Crystal	Space group	Case	observed	Theory	Remark	Theoretical smallest direct gap [eV]
wurtzite GaP	-	-	GaP (P63mc): band gap = 2.19 eV (nanostructure, film, 10 K, photoluminescence excitation)	PBE+D3(BJ)	-	1.362
In2TeSe	Cm	sheet, 2 layers	-	r2SCAN+D3(BJ)	-	1.350
rock-salt PbS	Fm-3m	-	smallest direct gap = 0.41 eV (rocksalt, 300 K)	DFT-LDA	doubtful: the gap is so narrow that the bands may be crossed or inverted	0.058
(100) TiWO₅ surface	Pmn2₁	3.8 Å thin film	-	r²SCAN	-	3.064
InGaSe2	Cm	sheet, 2 layers	-	HSE03	-	1.845
(11-20) BaGeF₆ surface	R-3m	7.5 Å thin film	-	HSE06@PBE	-	8.081
(010) ordered Sc₀.₈Al₀.₂N surface	Immm	4.4 Å thin film	-	r²SCAN	-	1.200
orthorhombic GeS	Pnma	-	smallest direct gap = 1.59 eV (single crystal, 295 K, photoreflectance)	HSE06@PBE	-	1.861